When Ta6RuCo (Pm-3) is calculated with HSE, the volume is 16 Å³ per atom. We ran MACE-MPA-0 (machine-learned potential) on LiSc2NbO6 (R3) (remark: without LO-TO splitting) and found that its top optical phonon is 705 cm⁻¹. When YLu5WO12 (P1) is calculated with r²SCAN, the lowest optical phonon at the zone centre (negative if imaginary) is 80.23 cm⁻¹, the mean electronic relative permittivity is 4.358 and the long-wavelength refractive index (mean over directions) is 2.087. When SrAu2Al (R-3m) is calculated with HSE12s, the density of states within about 0.2 eV of the Fermi level is 0.391 states/eV per atom and the mean Fermi velocity is 8.679 10⁵ m/s. When Li2AgIrCl6 (P-3m1) is calculated with HSE, the density is 2.927 g/cm³, the mean distance to the nearest neighbour is 2.380 Å, the lattice constant a is 7.025 Å, the lattice constant c is 6.989 Å and the mean distance from the Li site to its 9 nearest neighbours is 3.472 Å. We ran r²SCAN on Y6BiO12 (R-3) (-2.4% uniaxial strain along [0001]) and found that its volume is 14 Å³ per atom. When SrCo2Ge2 (I4/mmm) (using the SrRu2Ge2 cell parameters) is calculated with optPBE-vdW, the net moment is 0.2 μB per atom. We ran GGA-PBEsol on ordered Mg0.5Zn0.5In2O4 (F-43m) (-2.25% [111] uniaxial strain, lateral dimensions fixed) and found that its energy relative to the unstrained cell is 4.924 meV/atom and its uniaxial stress, positive in tension is -5.553 GPa. We ran r²SCAN on wolframite-type ScNbO4 (P2/c) (remark: without LO-TO splitting) and found that its top optical phonon is 821 cm⁻¹. When ordered Sc0.25In0.5Ga0.25N (Pmm2) is calculated with r²SCAN (remark: without LO-TO splitting), the top optical phonon is 620 cm⁻¹. We ran rVV10 on MoAu8 (I4/mmm) and found that its density of states within about 0.2 eV of the Fermi level is 0.645 states/eV per atom, its spin polarisation near the Fermi level is 3.53 % and its largest spin moment on one atom is 2.151 μB. We ran GGA-PBEsol on Sn (Fmmm) and found that its density of states within about 0.4 eV of the Fermi level is 0.548 states/eV per atom, its highest zone-centre vibration of the computed cell is 98.15 cm⁻¹, its Drude plasma energy (mean over directions) is 11.41 eV and its resistivity times mean free path, ρλ (mean over directions) is 5.943 10⁻¹⁶ Ω m². When MgZnCuInS4 (I-4) is calculated with r²SCAN, the lattice constant a is 5.539 Å, the lattice constant c is 11.03 Å, the density is 3.890 g/cm³, the mean distance to the nearest neighbour is 2.357 Å, the shortest distance from S to its first shell of neighbours is 2.318 Å and the longest distance from S to its first shell of neighbours is 2.480 Å. When Ta4Cr3 (P6/mmm) is calculated with BEEF-vdW, the lowest optical phonon at the zone centre (negative if imaginary) is 107.8 cm⁻¹. When MnS (I-4m2) is calculated with LDA, the volume is 19 Å³ per atom. When MnS (F-43m) is measured, the volume is 21.95 Å³/atom (diffraction). When Ca4SnP (P4/mmm) is calculated with HSE, the calculated band gap is 0.0 eV. When MgV2Br6 (C2/m) is calculated with HSE06+D3(BJ) (remark: not the ground state; doubtful), the hole mass (harmonic mean over directions) is 4.919 m_e. When LaCuZnGa2 (I-4m2) is calculated with HSEsol, the calculated band gap is 0.0 eV. We ran GGA-PBEsol on TaV2 Laves phase (Fd-3m) (-1.6% isotropic strain within the (111) plane) and found that its lowest optical phonon at the zone centre (negative if imaginary) is 158.4 cm⁻¹. When HfZr3CN3 (P3m1) is calculated with r²SCAN, the resistivity from phonons at 300 K (in the basal plane) is 36.53 μΩ cm, the resistivity from phonons at 300 K (along c) is 16.76 μΩ cm, the electron-phonon coupling constant λ is 0.534 and the electrons' mean free path at 300 K is 6.328 nm. We ran HSE03 on ZrScPd4Zn6 (I4mm) and found that its volume is 16 Å³ per atom. We ran r2SCAN+SOC on Ta4Nb2C3 (P3m1) and found that its volume is 14 Å³ per atom. We ran HSE06+D3(BJ) on ordered GaTe0.75Se0.25 (Pm) ([100]–[010] shear strain: +1.5%) and found that its calculated band gap is 0.7 eV. When ScAlGe (I4/mmm) is calculated with LDA, the energy of formation is -0.7 eV per atom. We ran LDA on In4Al2AsSb5 (P3m1) and found that its volume is 31 Å³ per atom. When CrSnO2 (P63/mmc) is calculated with TASK, the calculated band gap is 0.0 eV. We ran r²SCAN on CaPd3B (P4mm) ([001]–[110] shear strain: +1.5%) and found that its density of states within about 0.2 eV of the Fermi level is 0.340 states/eV per atom, its energy relative to the unstrained cell is 0.143 meV/atom and its shear stress is 0.186 GPa. When TiPtZn (Cmcm) is calculated with r²SCAN, the density of states within about 0.2 eV of the Fermi level is 0.435 states/eV per atom, the Drude plasma energy (mean over directions) is 3.244 eV and the resistivity times mean free path, ρλ (mean over directions) is 19.41 10⁻¹⁶ Ω m². We ran GGA-PBEsol on GaAs and found that its mean lattice thermal conductivity at 300 K is 36.87 W/(m K) and its mean lattice thermal conductivity at 300 K with a single isotope of each element is 37.63 W/(m K). Experimentally, it has a thermal conductivity of 0.46 W/(cm K) (300 K). When FePt2In (P4/mmm) is calculated with optB88-vdW (remark: not the ground state), the volume is 16 Å³ per atom. We ran PET-OMAD-S+D3(BJ) (machine-learned potential) on Cd3SeTe2 (Imm2) and found that its mean lattice thermal conductivity at 300 K is 3.648 W/(m K) and its mean lattice thermal conductivity at 300 K with a single isotope of each element is 3.689 W/(m K). We ran r²SCAN on SbNO (Cc) (-0.5% isotropic strain within the (001) plane) and found that its static permittivity is 7.